{"formula": "zinc-blende beryllium telluride(110) surface", "case": "13.9 Å thick film", "xc": "PBE", "ionization potential [eV]": 5.20}
{"formula": "FeBi2Se4", "sg": "R-3m", "case": "sheet, 1 layer", "xc": "LDA", "total magnetic moment per atom [μ_B/atom]": 0.57}
{"formula": "Al4CuMn", "sg": "I422", "xc": "PBE", "lattice parameter a [Å]": 5.931, "cell length c [Å]": 5.250}
{"formula": "Ga2TeSe", "sg": "Cm", "xc": "GLLB-SC", "calculated bandgap energy [eV]": 1.29, "observed": "GaTe0.5Se0.5 (alloy, monoclinic, C2/m): band gap 1.8 eV (nanostructure, photoluminescence)"}